DFT results

Within r2SCAN+rVV10, ordered In0.5Al0.5Te in P63mc is found to have a density of 4.95 g/cm³, an energy above competing phases of 22 meV/atom and a cohesive energy of 3.28 eV/atom. Within r2SCAN+rVV10, the (001) surface of PbFCl-type dysprosium oxychloride (remark: 4f levels left out) is found to have an ionization potential of 7.8 eV. Li2Pt2In in R-3m was studied in r2SCAN+rVV10, where its shear modulus equals 23 GPa and its Young's modulus equals 64 GPa. Within r2SCAN+U, Lu6FeV5O24 in I-4m2 (remark: the magnetic order is undecided) is found to have a net moment of 0.1 μB per atom. A neutral Zn vacancy in Pd6Zn2Si in P-62m was studied in DFT (r2SCAN), where its change of the net moment by a vacancy equals 0.00 μB. cobalt aluminate (CoAl2O4) in Fd-3m was studied in r2SCAN+U+rVV10 (remark: without LO-TO splitting), where its top optical phonon equals 790 cm⁻¹. Experiment gives it a highest zone-centre phonon of 751 cm⁻¹ (powder, Raman). Within r2SCAN+U+rVV10, Cu(HCO3)(NO3) in Pmn21 is found to have a volume of 11 Å³ per atom. Within DFT (r2SCAN), a neutral boron monovacancy in Na3BN2 in P21/c is found to have a change of the net moment by a vacancy of 1 μB. Within hybrid DFT (HSE06), alpha-Pb3V2O8 in C2 is found to have a calculated band gap of 4.1 eV. Within r2SCAN+rVV10, Rb2MgSiS4 in I-42m is found to have a mean surface energy of the equilibrium shape of 0.38 J/m², a share of the equilibrium shape on its main form of face of 57 %, a flatness of the equilibrium shape of 1, an elongation of the equilibrium shape of 2.08, a sphericity of the equilibrium shape of 0.86 and a formation energy of a 5 nm particle of -1.285 eV per atom. Within r2SCAN+rVV10, RhBi4 in Fddd is found to have a bulk modulus of 29 GPa. LiScNiSn in F-43m was studied in DFT (r2SCAN), where its net moment equals 0.0 μB per atom. Y2ScIrO6 in P21/c was studied in DFT (r2SCAN), where its bulk modulus equals 198 GPa. Within B3LYP, Ca16HgSn15O48 in R3 (remark: the magnetic order is undecided) is found to have a largest atomic moment of 0.38 μB and a magnetisation of 0.02 T. The (100) surface of SrCu9Si4 in I4/mcm was studied in DFT (r2SCAN), where its surface energy equals 1.5 J/m². The (20-21) surface of CaNi4B in P6/mmm (non-spin-polarized) was studied in DFT (r2SCAN), where its surface energy equals 1.9 J/m². YMn3O5 in P63/mmc was studied in DFT (r2SCAN), where its volume equals 13 Å³ per atom. Within DFT (r2SCAN), the (001) surface of NbPt in Pmma is found to have a work function of 5.0 eV. Within DFT (r2SCAN), the (1-30) surface of Ag13Zn2 in P-1 is found to have a surface energy of 0.9 J/m². Within r2SCAN+rVV10, LiAl7As6S2 in P-4m2 is found to have a volume of 22 Å³ per atom. LiAuIn2 in Fm-3m was studied in r2SCAN+rVV10, where its density equals 9.42 g/cm³, its energy above competing phases equals 76 meV/atom, its cohesive energy equals 2.99 eV/atom and its states at Fermi level equals 0.25 per eV per atom. Hf15Ti7WMoO48 in Cmm2 was studied in r2SCANh, where its calculated band gap equals 1.3 eV. LiBa7Ir8F48 in P1 was studied in DFT (r2SCAN), where its energy of formation equals -2.6 eV per atom. Within DFT (PBEsol), TiRuO3 in R-3 is found to have a density of 6.42 g/cm³ and an energy above competing phases of 276 meV/atom.